First-principles data

HSE06 run on Bi3InSe6 (Cmc21), Cd substituting for In, 1 in 4 finished: computed widest gap near the Fermi level = 1.219 eV, computed gap between filled and empty levels = 0.000 eV [measured: Bi1.5In0.5Se3 (alloy, R-3m): band gap = 0.6 eV (film, optical)]
r2SCAN+D4 run on In7GaP7Sb (Cm, no. 8), neutral Ga-on-In antisite defect (site 4 of 7), 32 atoms per supercell finished: computed widest gap near the Fermi level = 0.363 eV, computed gap between filled and empty levels = 0.363 eV
SCAN0 run on MgCd6ZnSe8 (I-4m2, no. 119), neutral Se vacancy (next to 3 Cd and 1 Mg), 32 atoms per supercell finished: computed widest gap near the Fermi level = 2.900 eV, computed gap between filled and empty levels = 2.900 eV
DD-r2SCANH run on CuBSSe (I212121) finished: computed widest gap near the Fermi level = 2.618 eV, computed gap between filled and empty levels = 2.618 eV
HISS run on Ag3NbSe2Te2 (Cmm2, no. 35), neutral Ag-on-Nb antisite defect, 32 atoms per supercell (remark: doubtful: the moment doesn't fit the electron count, so bands are partly filled on this k-mesh) finished: computed widest gap near the Fermi level = 1.054 eV, computed gap between filled and empty levels = 0.000 eV, net spin moment of the cell = 3.75 μB, largest spin moment on one atom = 0.496 μB
DD-r2SCANH run on LaVO4 (P2_1/c, no. 14), substitutional Ir impurity at the vanadium site, on 1 of 4 sublattice sites finished: computed widest gap near the Fermi level = 3.635 eV, computed gap between filled and empty levels = 3.635 eV [measured: undoped LaVO4 (monoclinic monazite, P21/c): band gap = 3.4 eV (powder, 300 K, diffuse reflectance)]
DD-r2SCANH run on AgAlO2 (P63/mmc) finished: computed widest gap near the Fermi level = 3.409 eV, computed gap between filled and empty levels = 3.409 eV [measured: AgAlO2 (Pna21): band gap = 2.95 eV (powder)]
r2SCAN run on Cs2IrOCl5 (Cmcm), neutral Ir vacancy, 36-atom cell finished: computed widest gap near the Fermi level = 1.096 eV, computed gap between filled and empty levels = 0.000 eV
HISS run on Te2As2Se, neutral Te-on-Se antisite in a sheet, 60-atom cell finished: computed widest gap near the Fermi level = 1.400 eV, computed gap between filled and empty levels = 1.400 eV
HSE06 run on tetragonal ZrO2, substitutional Lu impurity at the Zr site, on 1 of 8 sublattice sites finished: computed widest gap near the Fermi level = 5.367 eV, computed gap between filled and empty levels = 0.000 eV, net spin moment of the cell = 1 μB, largest spin moment on one atom = 0.069 μB [measured: undoped ZrO2 (tetragonal, P42/nmc): band gap = 5.8 eV]
HSE12s run on Na3Cu2SbO6 (C2/m, no. 12), substitutional Ag impurity at the Cu site, on 1 of 6 sublattice sites (remark: not the ground state) finished: computed widest gap near the Fermi level = 2.672 eV, computed gap between filled and empty levels = 2.672 eV, net spin moment of the cell = 4 μB, largest spin moment on one atom = 0.817 μB
r2SCAN+rVV10 run on Sn2Pt2S5Se3 (Pm) finished: computed widest gap near the Fermi level = 0.756 eV, computed gap between filled and empty levels = 0.756 eV
vdW-DF2 run on LaScGeO5 (C2/c, no. 15), substitutional S impurity at the O site (site 1 of 3), x_S = 10% finished: computed widest gap near the Fermi level = 2.032 eV, computed gap between filled and empty levels = 2.032 eV
r2SCAN run on Cd2SSe (Pm, no. 6), neutral Li at an interstitial site, 24 atoms per supercell finished: computed widest gap near the Fermi level = 1.194 eV, computed gap between filled and empty levels = 0.000 eV
HSE06 run on Mg2CdZn2O5 (C2, no. 5) finished: computed widest gap near the Fermi level = 2.909 eV, computed gap between filled and empty levels = 2.909 eV
HSE06 run on 2H beta-CuCNS, substitutional Co impurity at the Cu site, on 1 of 8 sublattice sites finished: computed widest gap near the Fermi level = 2.975 eV, computed gap between filled and empty levels = 2.975 eV, net spin moment of the cell = 2 μB, largest spin moment on one atom = 1.852 μB [measured: undoped CuCNS (P63mc): band gap = 3.6 eV]